Computed values

Na2LiPSe4 (I-4) / r2SCAN / cell volume per atom: 24.8 Å³/atom
In5AlAs6 (#156), -1.5% uniaxial strain along [1-100] / PBEsol / cell volume per atom: 27.1 Å³/atom
CsCl-type KH / LDA / cell volume per atom: 17.0 Å³/atom [experiment: KH (Fm-3m): volume 23.15 Å³/atom (diffraction)]
CaBiSe3 (C2/m) / vdW-DF3-opt2 / cell volume per atom: 30.7 Å³/atom
antiperovskite Ba3SnO / PBEsol / cell volume per atom: 31.3 Å³/atom [experiment: volume 32.34 Å³/atom (diffraction)]
CoPdNi4 (#65), +2.25% biaxial strain in the (001) plane / r2SCAN / cell volume per atom: 11.6 Å³/atom
Cu6S2Se (#139) / PBEsol+U / cell volume per atom: 14.6 Å³/atom
Ca2HgZnTe4 (#160) / PET-MAD-S 1.6 (machine-learned potential) / cell volume per atom: 37.7 Å³/atom